Computed values

At the r2SCAN+SOC level, monoclinic NaTi₅Se₈ (No. 12) shows a near-Fermi-level density of states (DOS, window half-width ≈ 0.4 eV) of 0.669 states/eV per atom.

At the DFT-PBEsol level, Sr4Fe4O11 (Cmmm) (remark: not the ground state) shows a near-Fermi-level density of states (DOS, window half-width ≈ 0.4 eV) of 0.403 states/eV per atom, a spin polarization P close to the Fermi level of -38.47 % and a maximum site-projected spin moment of 2.796 Bohr magnetons. In the lab, Sr4Fe4O11 (Cmmm) shows an ordered moment of 3.55 μB (orthorhombic oxygen-vacancy-ordered perovskite, powder, for Fe, neutron diffraction).

According to AM05, Cd substituting for Ge (site 2 of 3) in IrGe4 (P3121) (1 in 24) has a near-Fermi-level density of states (DOS, window half-width ≈ 0.4 eV) of 0.287 states/eV per atom.

According to r2SCAN+SOC, neutral Ru(Lu) in cubic Lu₄Ru₇Ge₆ (No. 229) (34 atoms per supercell) has a near-Fermi-level density of states (DOS, window half-width ≈ 0.4 eV) of 0.686 states/eV per atom.

According to r2SCAN+rVV10, neutral Ni(Al) in tetragonal Hf₄NiAl (No. 124) (24 atoms per supercell) has a near-Fermi-level density of states (DOS, window half-width ≈ 0.4 eV) of 1.174 states/eV per atom.

According to r2SCAN+SOC, Ga(Si) (site 1 of 2) in rhombohedral La₂PtAl₆Si₄ (No. 166) (1 in every 16 substituted) has a near-Fermi-level density of states (DOS, window half-width ≈ 0.4 eV) of 0.253 states/eV per atom.

According to HSEsol, monoclinic ScPt₄In₃ (No. 12) (remark: doubtful: the cells may differ in a second way, such as a distortion that only some of them made, so their differences needn't come from the stated change) has a near-Fermi-level density of states (DOS, window half-width ≈ 0.4 eV) of 0.289 states/eV per atom.

According to DFT (LDA), CrIr4Rh2Pd (P-4m2) has a near-Fermi-level density of states (DOS, window half-width ≈ 0.4 eV) of 1.069 states/eV per atom, a spin polarization P close to the Fermi level of 6.12 % and a maximum site-projected spin moment of 0.840 Bohr magnetons.

According to DFT-PBEsol, Al(Ge) in rhombohedral K₄Au₇Ge₂ (No. 166) (1 in every 4 substituted) has a near-Fermi-level density of states (DOS, window half-width ≈ 0.4 eV) of 0.246 states/eV per atom.

At the DFT (r2SCAN) level, Zr(V) in L12 VPd₃ (1 in every 8 substituted) (remark: not the ground state) shows a near-Fermi-level density of states (DOS, window half-width ≈ 0.4 eV) of 0.782 states/eV per atom, a spin polarization P close to the Fermi level of 60.39 %, a total magnetic moment per cell of 10.5 Bohr magnetons and a maximum site-projected spin moment of 1.786 Bohr magnetons.

At the hybrid DFT (HSE06) level, Ru substituting for Fe in La2FeIr3P4 (P-4m2) (1 in 4) shows a near-Fermi-level density of states (DOS, window half-width ≈ 0.4 eV) of 0.297 states/eV per atom.

According to DFT-PBEsol, Se(Te) (site 2 of 3) in monoclinic Sc₅Te₈ (No. 12) (1 in every 16 substituted) has a near-Fermi-level density of states (DOS, window half-width ≈ 0.4 eV) of 0.273 states/eV per atom.

At the DFT-PBEsol level, neutral V(Pd) (3-fold site) in triclinic Pd₅S₂ (No. 2) (28 atoms per supercell) shows a near-Fermi-level density of states (DOS, window half-width ≈ 0.4 eV) of 0.616 states/eV per atom.

At the GFN1-xTB (tight binding) level, a neutral O interstitial in Ge3Si7C2 (P3m1) (36-atom cell) (remark: doubtful: the cells may differ in a second way, such as a distortion that only some of them made, so their differences needn't come from the stated change) shows a near-Fermi-level density of states (DOS, window half-width ≈ 0.4 eV) of 0.154 states/eV per atom.

At the OFR2 level, monoclinic Tl₃In₃Ga₂C₆ (No. 6) shows a near-Fermi-level density of states (DOS, window half-width ≈ 0.4 eV) of 0.162 states/eV per atom.

According to DFT (LDA), Zn(Co) in B2 CoAl (No. 221) (1 in every 16 substituted) has a near-Fermi-level density of states (DOS, window half-width ≈ 0.4 eV) of 0.514 states/eV per atom.